First-principles data

MS-B86bl run on SnCdPb2S4 (space group No. 160) finished: hole mass (harmonic mean over directions) = 0.337 m_e
HSE06 run on OsCrTa2 (space group No. 123) finished: elastic constant C13 = 155.0 GPa, elastic constant C33 = 538.1 GPa, elastic constant C44 = 104.5 GPa, Poisson's ratio (Hill average) = 0.290, longitudinal speed of sound in a polycrystal = 5.308 km/s, transverse speed of sound in a polycrystal = 2.889 km/s
PBEsol run on AgRbSiH6 (space group No. 149) finished: calculated band gap = 0.0 eV
r2SCAN+D3(BJ) run on C8H10N2O6 (space group P1) finished: mean electron mass = 4.94 m_e
RPA@r2SCAN run on AgAu (space group Pmma) finished: energy of formation = 0.0 eV/atom; vs expt.: Ag0.5Au0.5 (alloy, Fm-3m): formation enthalpy = -0.95 kcal/mol (solid solution)
CHGNet 0.3.0 (machine-learned potential) run on AgCuPd6Ca8 (space group No. 42), ε_biax = -3% in the (100) plane finished: energy relative to the unstrained cell = 5.662 meV/atom, mean in-plane stress, positive in tension = -1.272 GPa
MACE-MPA-0 (machine-learned potential) run on Al3Cu2IrSc3 (space group No. 189) finished: shear modulus (Hill average) = 42.10 GPa, Young's modulus (Hill average) = 109.3 GPa, elastic constant C11 = 131.8 GPa, elastic constant C12 = 55.34 GPa, elastic constant C13 = 77.25 GPa, elastic constant C33 = 134.5 GPa
rev-vdW-DF2 run on copper dichloride (CuCl2) (space group No. 12), in the CuBr2 lattice finished: largest spin moment on one atom = 0.464 μB; vs expt.: unstrained CuCl2 (monoclinic layered, C2/m): ordered moment = 0.5 μB (for Cu, 2 K, neutron powder diffraction)
LDA run on VNa2AgSe4 (space group No. 121), in the KNa2VSe4 lattice finished: calculated smallest direct gap = 0.321 eV
PBEsol run on HfNiSi3 (space group P2/m) finished: energy of formation = -0.6 eV/atom
MACE-MPA-0 (machine-learned potential) run on BiCoLa4Sb (space group No. 38), uniaxial [100] strain of -1.5% finished: volume = 30 Å³/atom
r2SCAN run on WMnSr2O6 (space group No. 14) (remark: not the ground state) finished: net moment = 0.5 μB/atom
HSE12s run on AuMo4GeC2 (space group No. 187) finished: density of states within about 0.2 eV of the Fermi level = 0.409 states/eV per atom
mBEEF run on CuAgRb2Te2 (space group No. 187) finished: energy of formation = -0.7 eV/atom
HSE06 run on cupric sulfate (CuSO4) (space group No. 82) (remark: doubtful: it includes the strain energy of another functional's geometry) finished: energy of formation = -1.3 eV/atom; vs expt.: CuSO4 (Pnma): formation enthalpy = -184 kcal/mol, or -1.3298 eV/atom (298 K, anhydrous crystalline)
r2SCAN+rVV10 run on NiAg4Al5 (space group P3m1) (remark: doubtful: it includes the strain energy of another functional's geometry) finished: energy of formation = -0.1 eV/atom